First-principles data

formula  space group  case  functional  remark  result  experimental value
Mg-La-Pd compound Mg2LaPd2  I4/mmm, tetragonal  -  hybrid DFT (HSE06)  -  calculated band gap 0.00 eV  -
La2Pd4NiSb3 (lanthanum palladium nickel antimonide)  P-4m2, tetragonal  Ni_{Sb} (q = 0) center (5-fold site), supercell size: 30 atoms  DFT (r2SCAN)  -  density of states within about 0.4 eV of the Fermi level 0.797 states/eV per atom  -
ordered In0.25Ga0.75P0.75As0.25(11-20) surface  R3m, rhombohedral  thickness t = 5.9 Å  HISS  -  calculated band gap 1.28 eV  -
ordered Cs0.5Rb0.5PbBi(010) surface  Imm2, orthorhombic  thickness t = 14.0 Å  N12  doubtful: it includes the strain energy of another functional's geometry  surface energy 0.12 J/m²  -
Sb2Te3  P-3m1  sheet, 2 layers  r2SCAN+D3(BJ)  -  electron affinity 4.19 eV  -
Sc-Cu-Sn compound Sc3Cu4Sn2  P31m, trigonal  Pt_{Cu} center (9-fold site), sublattice concentration 1/12  vdW-DF-cx  doubtful: it includes the strain energy of another functional's geometry  substitution energy -1.28 eV  -
lanthanum fluorosulfide  P-6m2, hexagonal  -  HSE12s  -  calculated band gap 2.58 eV  LaSF (P4/nmm): optical gap 2.8 eV (at an unstated temperature)
Ba2BiNbO6 (barium bismuth niobium oxide)  I4/m, tetragonal  V_{O} (q = 0) center (4-fold site), 40-atom cell, μi = μi(pure element)  MACE-MPA-0 (machine-learned potential)  -  formation energy 4.01 eV  -